Simulation summary

| Formula | Symmetry | Method | Volume [Å3/atom] | experimental value |
|---|---|---|---|---|
| Ag2AuSb | P-3m1, No. 164 | DFT (PBEsol) | 19 | - |
| B2 RuTi | - | DFT (PBE) | 15 | volume = 14.42 Å³/atom (diffraction) |